DFT results

compound & symmetry & case & method & remark & result & experimental value \\
\hline
TaTi$_{3}$Si$_{8}$ (tantalum titanium silicide) & Pmm2 & - & DFT (LDA) & - & calculated electronic band gap 0.0 eV & - \\
wurtzite cadmium monoxide & - & - & DFT-PBE & without LO-TO splitting & highest Γ-point phonon frequency 422 cm⁻¹ & CdO (rocksalt, Fm-3m): highest zone-centre phonon 262 cm⁻¹ (infrared measurements) \\
MoSeTe & P$\bar{6}$m2 & - & SevenNet-l3i5+D3(BJ) (machine-learned potential) & - & formation enthalpy -0.5 eV/atom & - \\
Ti$_{4}$SiN$_{3}$ & P6$_{3}$/mmc & - & PET-OMat-S (machine-learned potential) & - & volume 11 Å^3/atom & - \\
zinc-blende CdTe & F-43m & +0.8% uniaxial strain along [001] & DFT-PBE & - & E$_{strain}$ 0.145 meV/atom; uniaxial stress (tension positive) 0.192 GPa & - \\
spinel magnesium thioaluminate & - & - & DFT-PBE & - & static dielectric constant 11 & - \\
BaMnPAs & I4/mmm & - & SevenNet-0 (machine-learned potential) & - & minimum optical phonon frequency ω$_{min}$ at the Γ point (imaginary modes negative) -168.9 cm⁻¹ & - \\
Ir-Ni compound Ir$_{11}$Ni & P$\bar{6}$m2 & +2.4% uniaxial strain along [1-100] & r2SCAN+SOC & - & average DOS within approximately ±0.4 eV of the Fermi level 1.273 states/eV per atom & - \\